When Bi1 K2 O4 Sb1 (C2, no. 5) is calculated with GW (G0W0@HSE06), the calculated band gap is 3.4 eV.

When La2 O6 Sn1 Sr1 (R-3, no. 148) is calculated with PBEsol+D3, the electron effective mass is 0.49 m_e.

When C2 F6 S2 Se6 Zn1 (R-3, no. 148) is calculated with rev-vdW-DF2, the volume is 20 Å³/atom.

When Br6 K2 V1 (Fm-3m, no. 225) (AFM, alternating (111) planes) is calculated with DFT-HSE06, the largest spin moment on one atom is 1.142 μB.

When Cd2 Mg2 S3 Se1 (Pmm2, no. 25) is calculated with TASK, the calculated smallest direct gap is 3.566 eV.

When Co3 Lu2 Ni1 Si4 (Ibam, no. 72) (50% unlike-species pairs, Ibam ordering) is calculated with DFT-r2SCAN, the density is 8.296 g/cm³, the mean distance to the nearest neighbour is 2.382 Å, the lattice constant a is 5.395 Å, the lattice constant b is 10.75 Å and the lattice constant c is 9.632 Å.

We ran r2SCAN+D3(BJ) on C14H18Ag2Cl4N2 (C2/m, no. 12) (-3% equibiaxial strain in (001)) and found that its hole mass (harmonic mean over directions) is 2.088 m_e, its energy relative to the unstrained cell is 1.934 meV/atom and its mean in-plane stress, positive in tension is -1.000 GPa.

We ran AM05 on InLiO2 (P63/mmc) (on the lattice of YLiO2) and found that its calculated smallest direct gap is 1.683 eV.

We ran DFT-r2SCAN on Cu3 Hf2 Rh1 (P4mm, no. 99) and found that its density of states within about 0.2 eV of the Fermi level is 0.459 states/eV per atom.

When Co3 O3 S2 Sr2 (Pbam, no. 55) (constrained to the Sr2Fe3O3S2 lattice) is calculated with DFT-PBEsol, the calculated band gap is 0.0 eV.

Experiment gives unstrained Na2CrO4 (Cmcm) a volume of 13.84 Å³/atom (diffraction). When Na2CrO4 (R-3) (-0.5% biaxial strain in the (0001) plane) is calculated with DFT (LDA), the volume is 14 Å³/atom.

We ran DFT-PBEsol on Ca1 Ga1 O1 Y2 (P4/mmm, no. 123) (remark: without LO-TO splitting) and found that its highest zone-center phonon is 433 cm-1.

We ran DFT-r2SCAN on V5Mo4 (P-3m1) and found that its density is 8.306 g/cm³, its mean distance to the nearest neighbour is 2.616 Å, its lattice constant a is 4.315 Å, its lattice constant c is 7.917 Å and its mean distance from the V site to its first shell of neighbours is 2.794 Å.

Measurements on Co2B (I4/mcm) find a saturation moment per atom of 0.507 μB (Al2Cu type, bulk magnetic measurements). When dicobalt boride (I4/mcm, no. 140) is calculated with DFT-HSE06, the magnetic moment is 1.0 μB/atom.

When Ir1 La4 O7 (C2/m, no. 12) (under an applied pressure of 4 GPa) is calculated with DFT-r2SCAN, the longest distance from O to its first shell of neighbours is 2.505 Å and the change in volume is -3.059 %.

When Ga1 P2 Zr6 (P-62m, no. 189) is calculated with BEEF-vdW (remark: doubtful: it includes the strain energy of another functional's geometry), the formation energy is -0.8 eV/atom.

When O6 Pb2 Sc1 Ta1 (I4/m, no. 87) (under an applied pressure of 6 GPa) is calculated with RPA@r2SCAN, the enthalpy relative to the Fm-3m structure is -21.32 meV/atom.

When In4AlAs2Sb3 (Imm2) is calculated with B1WC, the calculated smallest direct gap is 0.428 eV.

When Bi1 In1 S2 (R-3m, no. 166) is calculated with DFT-r2SCAN, the formation energy is -0.5 eV/atom.

When Pt5 Sb1 Sc1 (P4/mmm, no. 123) (+3.6% [100] uniaxial strain, lateral dimensions fixed) is calculated with PET-OMat-S (machine-learned potential), the energy relative to the unstrained cell is 15.83 meV/atom and the uniaxial stress, positive in tension is 7.658 GPa.

We ran DFT (LDA) on VIn4 (Im-3m) and found that its volume is 24 Å³/atom.

We ran DFT-PBEsol on Cd1 Co1 O2 (P4/nmm, no. 129) (remark: not the ground state) and found that its formation energy is -0.7 eV/atom.

We ran DFT-HSE06 on trisilver phosphide (Pm-3m, no. 221) and found that its calculated smallest direct gap is 1.982 eV, its hole mass (harmonic mean over directions) is 0.652 m_e, its shear modulus (Hill average) is 11.82 GPa, its Young's modulus (Hill average) is 32.63 GPa, its elastic constant C11 is 117.0 GPa and its elastic constant C12 is 9.75 GPa.

We ran DFT-PBEsol on C1 Cr2 Ge1 La1 Si1 (P4mm, no. 99) and found that its lowest optical phonon at the zone centre (negative if imaginary) is 158.4 cm⁻¹.